First-principles data

Formula  Space group  System  Functional  Theoretical bandgap energy [eV]  expt.
ordered Sn0.5Ge0.5S  -  two-dimensional structure, in-plane uniaxial ε = +0.75%, ⊥ shortest lattice translation  DFT-PBE  0.96  -
lambda-O5Ta2  -  10 GPa  HSE06@PBE  4.14  O5Ta2 (phase not stated) at ambient pressure: band gap 3.9 eV
Sr2ZrHfO6  P4/mmm  -  DFT-PBE  3.49  -
PbPdRuZn  P4mm  (001) in-plane biaxial strain of +1.6%, no out-of-plane cell relaxation  DFT-PBEsol  0.00  -
Cd3In2O8Sn  Cm  -  mBJ  1.84  -
pyrite-type IrTe2  -  -  DFT (LDA)  0.00  IrTe2 (C2/m): band gap 0 eV (a metal, no gap)
Ag3AsSe3  R3c  6 GPa  PBEsol+D3(BJ)  0.19  -
ordered Ge0.5Si2.5N4  R-3m  -1% biaxial strain parallel to (0001)  RPBE  2.64  -